SevenNet-l3i5 (machine-learned potential) run on La₂IrIn₈ in P4/mmm, #123 finished: cell volume per atom = 25.6 A^3/atom [measured: volume = 24.79 Å³/atom (293 K, diffraction)]
EAM (force field) run on Fe₃Co₂Al₃ in R3m, #160 finished: cell volume per atom = 12.7 A^3/atom